Computed values

crystal & space group & system & theory & remark & result & experiment \\
\hline
Al3PAs2 & P3m1 & -2.4% isotropic strain within the (0001) plane & GGA-PBEsol & - & out-of-plane strain normal to (0001) 1.361 % & - \\
ZrTi5 & P-6m2 & under uniaxial strain of +2% in the [11-20] direction & GGA-PBEsol & - & volume per atom 17.8 Å^3/atom & - \\
ordered HgS0.2Se0.4Te0.4 & R3m & - & PET-OMAD-S (machine-learned potential) & without LO-TO splitting & highest optical phonon frequency at Γ 243 cm⁻¹ & - \\
hcp Ti & - & -0.5% isotropic strain within the (0001) plane & GGA-PBEsol & without LO-TO splitting & highest optical phonon frequency at Γ 193 cm⁻¹ & - \\
AlBN2 & Pm & - & HSE06@PBE & - & calculated E_gap 2.69 eV & - \\
phenacite-type Ge3N4 & - & - & GGA-PBE & - & calculated direct gap Eg,dir 1.730 eV & - \\
ZrTiO4 & P21212 & - & GGA-PBE & - & enthalpy of formation -3.21 eV per atom & ZrTiO4 (alloy, Pbcn): formation enthalpy = -2024 kJ/mol (298 K, oxide-melt solution calorimetry) \\
CdAlS2Cl & P2/m & - & PET-MAD-S 1.6 (machine-learned potential) & - & enthalpy of formation -0.96 eV per atom & - \\
Ti2GaAl & P4/mmm & +3% uniaxial strain along [110] & GGA-PBE & - & unit-cell parameter a 2.853 angstrom; cell length c 7.950 angstrom; theoretical density 4.942 g cm⁻³; average nearest-neighbor distance ⟨dNN⟩ 2.792 angstrom; shortest Ti–X distance (X in the first shell) 2.780 angstrom; longest Ti bond length in the first coordination shell 2.883 angstrom & - \\
ordered Hf0.25Ti0.75N & Cmmm & +1.5% shear, axes [100] and [010] & r2SCAN meta-GGA & - & near-Fermi-level density of states (DOS, window half-width ≈ 0.2 eV) 0.407 states/eV per atom; elastic strain energy 1.183 meV atom⁻¹; shear stress 2.472 GPa & - \\
ordered Hf0.4Ti0.6N & I4/mmm & - & MACE-MPA-0 (machine-learned potential) & - & volume per atom 10.6 Å^3/atom & - \\
Au4In7Sb & Amm2 & +3% uniaxial strain along [010] & GGA-PBEsol & - & near-Fermi-level density of states (DOS, window half-width ≈ 0.4 eV) 0.333 states/eV per atom; elastic strain energy 4.134 meV atom⁻¹; uniaxial stress (tension positive) 1.766 GPa & - \\
AlTaP2Cl2 & P2/m & - & GGA-PBEsol & - & volume per atom 18.3 Å^3/atom & - \\
zinc-blende GaP & F-43m & +2.4% biaxial strain in the (001) plane & GGA-PBE & - & orientationally averaged effective hole mass (harmonic average) 0.177 m_0; elastic strain energy 9.158 meV atom⁻¹; ⟨σ∥⟩ (tension positive) 2.953 GPa & unstrained GaP (zincblende, F-43m): hole mass = 0.5 m_e (300 K) \\
CdHg2Te3 & C222 & - & mBJ & - & calculated direct gap Eg,dir 0.630 eV & - \\
ZrNbC2 & R-3m & - & r2SCAN meta-GGA & - & theoretical density 7.155 g cm⁻³; average nearest-neighbor distance ⟨dNN⟩ 2.277 angstrom; unit-cell parameter a 3.240 angstrom; cell length c 15.94 angstrom; average nearest-neighbor distance at the 6-coordinate Nb site 2.259 angstrom & - \\